Calculated properties

GGA-PBEsol run on EuCo2P2 (#139) finished: calculated bandgap energy = 0.00 eV; vs experiment: band gap = 0 eV (a metal, no gap)
GGA-PBEsol run on MoGeSi (#107), (110) biaxial strain, ε = -2.4% finished: energy difference ΔE with respect to the unstrained lattice = 27.77 meV atom⁻¹, mean in-plane normal stress in the tension-positive convention = -13.86 GPa
GGA-PBE run on V6Mn16Rh7 (Fm-3m) finished: cell length a = 11.99 Å
r²SCAN run on TiW (#221), (001) biaxial strain, ε = +1% finished: DOS near E_F (about ±0.2 eV) = 1.623 states/eV per atom, average v_F = 4.534 10⁵ m/s, energy difference ΔE with respect to the unstrained lattice = 1.573 meV atom⁻¹, mean in-plane normal stress in the tension-positive convention = 1.503 GPa
GGA-PBE run on KCuBrI (#160), under 1.5 GPa pressure (remark: doubtful) finished: direction-averaged hole mass m_h (harmonic mean) = 0.840 m_e
r²SCAN run on rutile MnF2 (P42/mnm) finished: mean atomic volume = 13.0 Å³ per atom; vs experiment: volume = 13.11 Å³/atom (diffraction)
GGA-PBEsol run on MnCdTe2 (#160), magnetic moments reversed on every other (10-10) plane finished: mean atomic volume = 31.7 Å³ per atom
rigid-ion Morse (force field) run on Sn2GeSiO8 (#35), (010) biaxial strain, ε = -1.2% finished: energy difference ΔE with respect to the unstrained lattice = 5.317 meV atom⁻¹, mean in-plane normal stress in the tension-positive convention = -7.031 GPa
MACE-MPA-0 (machine-learned potential) run on calcite-type ScBO3 (R-3c) finished: C44 = 64.80 GPa, ν_VRH = 0.285, aggregate compressional wave velocity V_P = 8.672 km s⁻¹, polycrystalline transverse sound velocity = 4.758 km s⁻¹, Debye temperature derived from elastic moduli = 725.5 K
GGA-PBEsol run on Ga3P2Sb (#119), cell parameters taken from Ga3As2Sb finished: bulk modulus = 46 GPa
rSCAN run on CaBrCl (P2/m), -1.2% biaxial strain in the (001) plane (remark: doubtful) finished: direction-averaged hole mass m_h (harmonic mean) = 1.752 m_e
GGA-PBE run on WNb3 (#123) finished: mean atomic volume = 17.5 Å³ per atom
GGA-PBEsol run on ZrO2 (P42/nmc), -0.5% biaxial strain in the (001) plane finished: strain along the (001) plane normal = 0.222 %
GGA-PBEsol run on Ga2PAs (Pmn21), on the lattice of In2PAs finished: G_Hill = 32.37 GPa, E_VRH = 64.27 GPa, ν_VRH = -0.007, aggregate compressional wave velocity V_P = 4.107 km s⁻¹, polycrystalline transverse sound velocity = 2.914 km s⁻¹, Debye temperature derived from elastic moduli = 314.5 K
GGA-PBEsol run on PtPdNiSi6 (#44) finished: mean atomic volume = 15.0 Å³ per atom
r2SCAN+rVV10 run on BiVTe4 (#187) finished: DOS near E_F (about ±0.2 eV) = 0.470 states/eV per atom, near-E_F spin polarization = 20.06 %, highest spin moment of any atom = 1.317 μB